Computed values

tetragonal AlGd₃O [P4̄m2], at p = 1.5 GPa; DFT-PBEsol; volume 21 Å³ per atom
trigonal Zn₄CdMgO₆ [P3], +1.5% (0001) biaxial strain; DFT-r2SCAN; volume 13 Å³ per atom
orthorhombic Al₂CoCu₂Nb [Pmma], ε_[010] = -2%, uniaxial; DFT-HSE06; volume 13 Å³ per atom
scheelite-type CaMoO4 [I41/a]; DFT-r2SCAN; volume 13 Å³ per atom [experiment: volume = 12.99 Å³/atom (298 K, diffraction)]
monoclinic ferrous pyrophosphate (Fe₂P₂O₇) [C2/m], ε_[010] = +1%, uniaxial; DFT-PBEsol; volume 11 Å³ per atom [experiment: unstrained Fe2P2O7 (P21/c): volume = 10.37 Å³/atom (296 K, diffraction)]
orthorhombic GePbMg₂O₄ [Pmm2]; r2SCAN+rVV10; volume 16 Å³ per atom
monoclinic ordered Ga₀.₆₂₅Al₀.₃₇₅Sb₀.₇₅As₀.₂₅ [Cm]; PET-OMat-S (machine-learned potential); volume 28 Å³ per atom
tetragonal AgTiHfMg [P4mm]; TM; volume 19 Å³ per atom
H6SeSBr2 [R3m], -1% biaxial strain in the (0001) plane; HSE06+D3; volume 17 Å³ per atom
HfTiSi4 [F222]; MACE-MPA-0 (machine-learned potential); volume 15 Å³ per atom
monoclinic ordered W₀.₂Mo₀.₈ [C2/m]; DFT-PBEsol; volume 15 Å³ per atom
BaFe2Se4 [I4/m], +1.5% biaxial strain in the (001) plane; DFT (LDA) (remark: not the ground state; doubtful); volume 22 Å³ per atom